{"compound": "SSe5Zn6", "space_group": "P1", "system": "neutral sulfur-on-zinc antisite defect (SZn) (site 3 of 6), 24 atoms per supercell", "method": "PBEsol", "avg. 1NN radial relaxation around the defect (+ outward, − inward) [Å]": 0.104, "displacement d_max of the most displaced host atom [Å]": 0.237}
{"compound": "ferroelectric LiTaO3", "space_group": "R3c", "system": "(11-20) surface, 10.3 Å film", "method": "PBEsol", "mean distance to the closest neighbouring atom [Å]": 1.887, "film thickness measured between the outermost atomic centers [Å]": 9.661, "separation of the closest pair of atoms [Å]": 1.782}
{"compound": "In4As3P", "space_group": "P-42m", "system": "S substituting for As (site 1 of 2), under +1.6% of biaxial strain in the (001) plane, 8.33% S", "method": "PBE", "calculated occupied-unoccupied gap [eV]": 0.000}
{"compound": "HfO2", "space_group": "P42/nmc", "system": "(100) surface, 7.2 Å film", "method": "PBE", "EA [eV]": 2.09, "experiment": "HfO2 (phase not stated): electron affinity 2.7 eV"}
{"compound": "In2SSe", "space_group": "R3m", "method": "PBE+D3(BJ)", "atomic volume [Å³/atom]": 27.7}
{"compound": "CNb2", "space_group": "Pnma", "system": "(100) surface plane, film 10.9 angstroms in thickness", "method": "PBEsol", "E_vac − EF [eV]": 3.37}
{"compound": "Al2Cu", "space_group": "Immm", "system": "(110) surface plane, film 9.0 angstroms in thickness", "method": "LDA", "remark": "doubtful: it includes the strain energy of another functional's geometry", "surface energy per unit area [J/m^2]": 0.93}
{"compound": "BaNa2S2", "space_group": "P-3m1", "system": "(11-20) surface, 9.1 Å film", "method": "r2SCAN", "EA [eV]": 1.53}
{"compound": "Li2O6TeZr", "space_group": "R3", "method": "r2SCAN", "a [Å]": 5.159, "c-axis lattice parameter [Å]": 13.90, "experiment": "a = 5.172, c = 13.847 Å (powder XRD)"}
{"compound": "SeTe", "space_group": "P4/mmm", "method": "r2SCAN+D3(BJ)", "DOS within ~0.4 eV of EF [states/eV per atom]": 0.565}
{"compound": "AgNi", "space_group": "Pm-3m", "system": "(110) surface plane, film 12.7 angstroms in thickness", "method": "PBE", "remark": "doubtful", "spin polarization near the Fermi level [%]": -73.77}
{"compound": "BN", "space_group": "Fmm2", "method": "PBE0@PBE", "calculated Eg^dir [eV]": 6.631, "experiment": "BN (hexagonal (layered), P63/mmc): smallest direct gap 6.42 eV (film, 300 K, photocurrent excitation spectroscopy)"}
{"compound": "O4SiSn", "space_group": "P-421m", "system": "neutral tin-on-silicon antisite defect (SnSi), 24 atoms per supercell", "method": "HSE06", "calculated widest band gap in the vicinity of the Fermi level [eV]": 3.839, "calculated occupied-unoccupied gap [eV]": 3.839}
{"compound": "AsGaInP", "space_group": "Cm", "system": "(010) surface plane, film 4.1 angstroms in thickness", "method": "PBE", "calculated E_gap [eV]": 1.69}
{"compound": "MnNiTe2", "space_group": "P-3m1", "method": "MACE-MPA-0 (machine-learned potential)", "atomic volume [Å³/atom]": 20.8}
{"compound": "C2N3Nb5", "space_group": "P-6m2", "system": "silicon incorporated on the carbon sublattice (SiC), substitution level 1/8", "method": "PBEsol", "substitution energy [eV]": 3.05}
{"compound": "K", "space_group": "Im-3m", "system": "Rb substituting for K, 1 in 32", "method": "PBE+D3(BJ)", "remark": "doubtful: it includes the strain energy of another functional's geometry", "substitution energy [eV]": 0.01}
{"compound": "1T-CNb2S2", "system": "nanosheet, 3 ML", "method": "PBE+D3(BJ)", "DOS within ~0.2 eV of EF [states/eV per atom]": 0.284}
{"compound": "AlGa3N4", "space_group": "P3m1", "system": "carbon incorporated on the nitrogen sublattice (CN) (site 3 of 4), substitution level 1/16", "method": "PBE", "substitution energy [eV]": 3.25}
{"compound": "Cr3Se4", "space_group": "C2/m", "system": "(001) surface plane, film 16.8 angstroms in thickness", "method": "r2SCAN", "calculated E_gap [eV]": 0.00}
{"compound": "AlIn2N4Sc", "space_group": "P2/m", "method": "PBEsol", "Debye characteristic temperature from elastic data [K]": 623.1}
{"compound": "WMoGe2Si2", "space_group": "Amm2", "system": "(010) surface, 7.0 Å film", "method": "PET-OMat-S (machine-learned potential)", "surface energy per unit area [J/m^2]": 1.72}
{"compound": "As3Ga7Sb4", "space_group": "P1", "system": "neutral gallium-site vacancy (VGa) (site 4 of 7), 28-atom supercell, referenced to the pure elements", "method": "PBEsol", "remark": "doubtful", "defect formation energy [eV]": 2.07}
{"compound": "N2ScY", "space_group": "Pmmn", "method": "PET-MAD-S 1.6 (machine-learned potential)", "ΔHf [eV atom⁻¹]": -2.06}